{"formula": "L11 CuNi", "xc": "DFT-PBEsol", "volume [Å³/atom]": 10.8}
{"formula": "marcasite FeTe₂", "case": "under uniaxial strain of -2% in the [010] direction", "xc": "DFT-PBEsol", "volume [Å³/atom]": 20.1, "lab value": "unstrained FeTe2 (Pnnm): volume = 21.44 Å³/atom (diffraction)"}
{"formula": "ordered Zr₀.₅Ti₀.₅O₂", "sg": "Cmmm, orthorhombic", "case": "-0.8% biaxial strain parallel to (100)", "xc": "DFT-PBEsol", "volume [Å³/atom]": 11.4}
{"formula": "NaCrMn3O8", "sg": "P-1", "xc": "DFT-PBEsol", "volume [Å³/atom]": 12.2}
{"formula": "HfZrSi₂O₈", "sg": "I4̄, tetragonal", "xc": "SevenNet-0+D3(BJ) (machine-learned potential)", "volume [Å³/atom]": 9.8}
{"formula": "Sr2ZrRuO6", "sg": "P4/mcc", "xc": "DFT (LDA)", "volume [Å³/atom]": 12.5}
{"formula": "BaPbSn₂O₆", "sg": "P4/mmm, tetragonal", "case": "at 5 GPa", "xc": "DFT-PBEsol", "volume [Å³/atom]": 13.4}
{"formula": "Re₂WMoTe₈", "sg": "Pm, monoclinic", "case": "at 3 GPa", "xc": "PBE+D3(BJ)", "volume [Å³/atom]": 23.1}
{"formula": "Au", "sg": "Im-3m", "xc": "AM05", "volume [Å³/atom]": 17.0, "lab value": "Au (Fm-3m): volume = 16.88 Å³/atom (293 K, diffraction)"}
{"formula": "SnSi₅C₆", "sg": "P31m, trigonal", "xc": "PBE+D3(BJ)", "volume [Å³/atom]": 11.1}
{"formula": "LiFe₆Ge₃Si", "sg": "R3m, rhombohedral", "case": "under uniaxial strain of -1.2% in the [0001] direction", "xc": "MACE-MPA-0 (machine-learned potential)", "volume [Å³/atom]": 12.6}
{"formula": "A15 Ta3Ge", "sg": "Pm-3n", "xc": "DFT-PBE", "volume [Å³/atom]": 17.3}
{"formula": "beta-Ti", "xc": "MEAM (force field)", "volume [Å³/atom]": 17.4, "lab value": "volume = 17.68 Å³/atom (298 K, diffraction)"}
{"formula": "Ba₂PbSnO₆", "sg": "P4/mmm, tetragonal", "case": "-0.5% biaxial strain parallel to (001)", "xc": "SevenNet-l3i5 (machine-learned potential)", "volume [Å³/atom]": 15.5}
{"formula": "NiAs-type PtBi", "case": "at 1.5 GPa", "xc": "PET-OMAD-S (machine-learned potential)", "volume [Å³/atom]": 22.3, "lab value": "PtBi (P63/mmc) at ambient pressure: volume = 22.13 Å³/atom (diffraction)"}
{"formula": "Cs₂SiCl₂F₄", "sg": "I4/mmm, tetragonal", "case": "+1% biaxial strain parallel to (110)", "xc": "DFT-PBEsol", "volume [Å³/atom]": 22.7}
{"formula": "Pb₅C₃Ge₂", "sg": "I4̄m2, tetragonal", "case": "at 3 GPa", "xc": "DFT-PBE", "volume [Å³/atom]": 23.1}
{"formula": "BaAg₂O₂", "sg": "I4₁/amd, tetragonal", "case": "+0.5% biaxial strain parallel to (110)", "xc": "DFT-PBEsol", "volume [Å³/atom]": 18.3}
{"formula": "Li2NbSbO6", "sg": "R3", "case": "R3 order with 46% unlike pairs", "xc": "DFT (LDA)", "volume [Å³/atom]": 10.8}
{"formula": "ZrNi", "sg": "P-6m2", "case": "at 7.5 GPa", "xc": "DFT-PBE", "volume [Å³/atom]": 16.9, "lab value": "ZrNi (Cmcm) at ambient pressure: volume = 16.65 Å³/atom (diffraction)"}
{"formula": "YAlPAs", "sg": "R3m", "xc": "DFT (LDA)", "volume [Å³/atom]": 25.4}
{"formula": "HgZnSSe", "sg": "P3m1, trigonal", "case": "-1.5% biaxial strain parallel to (0001)", "xc": "DFT-PBE", "volume [Å³/atom]": 24.7}
{"formula": "HfZrTa₂S₈", "sg": "P2/m, monoclinic", "xc": "PBE+D3(BJ)", "volume [Å³/atom]": 19.8}
{"formula": "Ba₂FeNbO₆", "sg": "P4/mmm, tetragonal", "xc": "DFT-PBEsol", "volume [Å³/atom]": 13.2}